Simulation summary

- PbNa$_{2}$Cl$_{4}$ in I4/mmm, tetragonal: r²SCAN+rVV10 atomic volume 26.3 Å³/atom
- Co$_{3}$HfSi$_{2}$ in P6/mmm, hexagonal, without spin polarization: r2SCAN atomic volume 12.4 Å³/atom
- NbC in P6$_{3}$/mmc, hexagonal: r2SCAN atomic volume 11.2 Å³/atom [measured: NbC (Fm-3m): volume = 11.16 Å³/atom (diffraction)]
- MgBaTe$_{2}$ in I4/mcm, tetragonal: PBE E$_{f}$ -1.28 eV atom⁻¹